## CdAg2TiS4 [I-4]
DFT-LDA results
remark: doubtful: it includes the strain energy of another functional's geometry
energy of formation: -0.67 eV/atom

## BaHfP2O8 [C2/m], -1.5% [001] uniaxial strain
r²SCAN results
lowest optical phonon at the zone centre (negative if imaginary): 48.37 cm⁻¹
mean electronic relative permittivity: 2.841
long-wavelength refractive index (mean over directions): 1.685

## BiAsO4 [I4_1/a], -1.5% (110) biaxial strain
r2SCAN+D3(BJ)-ATM results
lowest optical phonon at the zone centre (negative if imaginary): 80.33 cm⁻¹
mean electronic relative permittivity: 4.958
long-wavelength refractive index (mean over directions): 2.227
experiment: unstrained BiAsO4 (β, I41/a): refractive index 2.2 (at 589 nm, only one index listed)

## Ti2Ag2C [R-3m]
MACE-MPA-0 (machine-learned potential) results
energy of formation: -0.42 eV/atom

## PdAuIn2 [P4/mmm], at 15 GPa
r²SCAN results
volume: 16.9 Å³/atom

## LaYCu2 [Fm-3m]
GGA-PBEsol results
remark: without LO-TO splitting
top optical phonon: 130 cm-1

## Pt5AlSi [P4/mmm]
r2SCAN+SOC results
volume: 15.0 Å³/atom

## Ni2Cu [P-3m1]
PBEsol+SOC results
net moment: 0.28 μB/atom

## Ca2AgO6I [R3]
MACE-MPA-0+D3(BJ) (machine-learned potential) results
remark: without LO-TO splitting
top optical phonon: 641 cm-1

## delafossite PdCoO2 [R-3m]
GGA-PBEsol results
volume: 10.1 Å³/atom

## CuSiO3 [Pmma]
HSE results
remark: not the ground state
computed band gap: 3.81 eV
experiment: CuSiO3 (dehydrated dioptase, R-3): band gap 3.52 eV (powder, 300 K, UV-VIS reflectance)

## Na2CaSnBr6 [R3]
MACE-MPA-0 (machine-learned potential) results
volume: 33.0 Å³/atom